Calculations on Rh₉Te₁₆ (P2/m, No. 10) with r2SCAN+rVV10 yield a theoretical band gap of 0.00 eV.
With vdW-DF3-opt2, we obtain for tetradymite (Bi2Te2S) (R-3m) a theoretical band gap of 0.18 eV. In the lab, it shows a band gap of 0.22 eV (polycrystal, from the Seebeck coefficient against temperature).
With DFT-HSE06, we obtain for AuSi₁₅C₁₆ (I4̄3m, No. 217) a theoretical band gap of 1.04 eV.
With DFT-r2SCAN, we obtain for Rb₃Ge₄ (Immm, No. 71) a theoretical band gap of 0.00 eV.
Calculations on Sr₂YTaO₆ (P2₁/c, No. 14) with DFT-HSE06 yield a theoretical band gap of 5.52 eV. Experimentally, it has a band gap of 4.7 eV (powder, diffuse reflectance).
With DFT-r2SCAN, we obtain for kesterite Cu₂ZnGeS₄ a theoretical band gap of 0.98 eV. Experiment gives Cu2ZnGeS4 (I-4) a band gap of 2.07 eV (300 K, optical transmission).
Calculations on ZnGa₂O₄ spinel with DFT-HSE06 yield a theoretical band gap of 4.46 eV.
With DFT-HSE06, we obtain for ordered Mg₀.₇₅Hg₀.₂₅O (Pmn2₁, No. 31) a theoretical band gap of 2.60 eV.
With DFT-HSE06, we obtain for GdThTe₆ (Pm, No. 6) a theoretical band gap of 0.00 eV.
Calculations on Ti₇Sn₁₆GeO₃₂ (I222, No. 23) with r2SCANh yield a theoretical band gap of 1.92 eV.
Calculations on CdIn2GeN4 (I-42m) with HSE06+D3 yield a theoretical band gap of 1.30 eV.
Calculations on AgZnGaSe₃ (I4̄2d, No. 122) with DD-RSH-CAM with spin-orbit coupling yield a theoretical band gap of 1.99 eV.